{"compound": "Ag4Au3Cu2In3", "space_group": "P3m1", "method": "GGA-PBEsol", "volume [Å³/atom]": 17.3}
{"compound": "Co4P4SSe3", "space_group": "R3", "system": "biaxial ε_∥ = +3%, (11-20) plane", "method": "r²SCAN", "volume [Å³/atom]": 14.8}
{"compound": "Cs2F6Mo", "space_group": "P-3m1", "method": "TPSS", "volume [Å³/atom]": 20.6}
{"compound": "Ag2S3Si", "space_group": "Cc", "method": "GGA-PBEsol", "volume [Å³/atom]": 20.4}
{"compound": "YPo", "space_group": "Fm-3m", "experiment": "volume = 30.53 Å³/atom (diffraction)", "method": "OFR2", "volume [Å³/atom]": 30.7}
{"compound": "Ca2GaIr4Si3", "space_group": "P-4m2", "method": "r²SCAN", "volume [Å³/atom]": 17.0}
{"compound": "CsCl-type calcium monotelluride", "system": "at 1.5 gigapascals", "experiment": "CaTe (Fm-3m) at ambient pressure: volume = 31.93 Å³/atom (diffraction)", "method": "LDA", "volume [Å³/atom]": 26.9}
{"compound": "Ca2Ga3LaPdPt2", "space_group": "Amm2", "method": "MACE-MPA-0 (machine-learned potential)", "volume [Å³/atom]": 21.0}
{"compound": "Ag2S3", "space_group": "R-3m", "system": "at 5 GPa", "method": "r2SCAN+D4", "volume [Å³/atom]": 16.8}
{"compound": "Ca2MoO5", "space_group": "C2", "system": "biaxial ε_∥ = -0.75%, (001) plane", "method": "GGA-PBEsol", "volume [Å³/atom]": 14.6}
{"compound": "Ag2Te2O7", "space_group": "Imma", "method": "GGA-PBEsol", "volume [Å³/atom]": 12.9}
{"compound": "BrCa2I3", "space_group": "P-3m1", "method": "optB88-vdW", "volume [Å³/atom]": 35.2}
{"compound": "zinc monosulfide", "space_group": "Pm-3m", "experiment": "ZnS (P63mc): volume = 19.81 Å³/atom (diffraction)", "method": "GGA-PBEsol", "volume [Å³/atom]": 15.4}
{"compound": "orthorhombic molybdenum monoboride", "system": "+1.6% [010] uniaxial strain", "experiment": "unstrained MoB (I41/amd): volume = 10.23 Å³/atom (diffraction)", "method": "HSE", "volume [Å³/atom]": 10.2}
{"compound": "C3H5N9", "space_group": "P-1", "system": "at 3 gigapascals", "experiment": "C3H5N9 (P-1) at ambient pressure: volume = 9.92 Å³/atom (150 K, diffraction)", "method": "rVV10", "volume [Å³/atom]": 8.5}
{"compound": "SnGeS3", "space_group": "P-31m", "experiment": "SnGeS3 (P21/c): volume = 24.47 Å³/atom (diffraction)", "method": "r2SCAN+rVV10", "volume [Å³/atom]": 22.9}